At the DFT-r2SCAN level, NaClO3 (P213) shows a ΔH_f of -0.73 eV per atom. In experiments on it, the formation enthalpy is -365.8 kJ/mol (298 K). According to r2SCAN+rVV10, Fe2Cl5 (C2/m, no. 12) (remark: the magnetic order is undecided) has a net spin moment of 0.00 μB per atom. At the r2SCAN+rVV10 level, AgInOCl2 (Cmcm, no. 63) shows a calculated density of 5.14 g/cm^3, an E_hull (compound itself excluded from the hull) of 23 meV atom⁻¹ and an atomization energy per atom of 3.53 eV per atom. According to DFT-PBE, K2Ga3 (I4/mmm, no. 139) has a calculated density of 3.32 g/cm^3, an E_hull (compound itself excluded from the hull) of 4 meV atom⁻¹ and an atomization energy per atom of 2.08 eV per atom. According to DFT-r2SCAN, ScMnRh4Sb2 (R-3m, no. 166) has a calculated band-gap energy of 0.00 eV. At the DFT-PBE level, spinel CdIn2S4 shows a ΔH_f of -0.61 eV per atom. At the r2SCAN+U level, V2F5 (P-1) shows a conduction band edge spin splitting of 2.17 eV. At the DFT-r2SCAN level, LaNpF6 (Amm2, no. 38) shows a volume per atom of 13.6 Å^3/atom. At the DFT-r2SCAN level, BaThO3 (Pnma, no. 62) shows a ΔH_f of -3.50 eV per atom. According to DFT-PBE, Cs4Pd2Sn9 (P4) has a net spin moment of 0.00 μB per atom. According to a study of an altermagnet's splitting in HSE06 (with r2SCAN+U's k-mesh correction), Li3Ni2TaO6 (Fddd, no. 70) (remark: from a coarse k-mesh) has a mean altermagnetic spin-splitting energy calculated with the HSE06 hybrid functional of 0.038 eV. According to DFT-PBE, GdCrBeB6 (Imm2, no. 44) has a ΔH_f of -0.41 eV per atom. At the DFT-r2SCAN level, MgCr2HfN4 (P2/m) shows a maximum local magnetic moment of 2.33 μ_B, a magnetization of 0.00 T and an energy of the lowest non-ferromagnetic order relative to the ferromagnetic state of -140 meV per magnetic atom. At the DD-r2SCANH with spin-orbit coupling level, Li4SbS2Br3 (P21/m) shows a calculated band-gap energy of 3.00 eV. According to DFT-r2SCAN, Ta3Mn2Fe2As (P4mm) has a calculated density of 12.77 g/cm^3, an atomization energy per atom of 5.30 eV per atom and a N(E_F) of 0.433 per eV per atom. According to DFT-r2SCAN, LiAsO3 (R3c) has a volume per atom of 8.5 Å^3/atom. Experimentally, LiAsO3 (R-3) has a volume of 9.48 Å³/atom (diffraction). At the DFT-r2SCAN level, Th2Co11Ni6 (R-3m, no. 166) shows a net spin moment of 1.06 μB per atom. At the DFT-r2SCAN level, Sc4Hf3Os5 (P4/mmm, no. 123) shows a maximum local magnetic moment of 0.13 μ_B, a magnetization of 0.06 T, a magnitude of the spin polarization at the Fermi level of 49 % and an energy of the lowest non-ferromagnetic order relative to the ferromagnetic state of 22 meV per magnetic atom. At the diffusion Monte Carlo on cohesion (with LDA's fixed nodes) level, chalcopyrite-type BeSiP2 shows an E_coh (DMC) of 4.13 eV per atom. According to DFT-PBE, MgMoN2 (P63/mmc) has a shear modulus of elasticity of 184.7 GPa and a Young's modulus E of 443 GPa. According to r2SCAN+rVV10, K2Al2As2O7 (Cm, no. 8) has a shear modulus of elasticity of 17 GPa and a Young's modulus E of 43 GPa. According to HSE06 with spin-orbit coupling, Li2MgSnS4 (P2/m, no. 10) has a calculated band-gap energy of 1.46 eV. According to DFT-HSE06, USb2O6 (Cmc2_1, no. 36) has a calculated smallest direct gap of 3.01 eV. At the DFT-r2SCAN level, EuRhB (P4/nmm, no. 129) shows a bulk modulus of 52 GPa.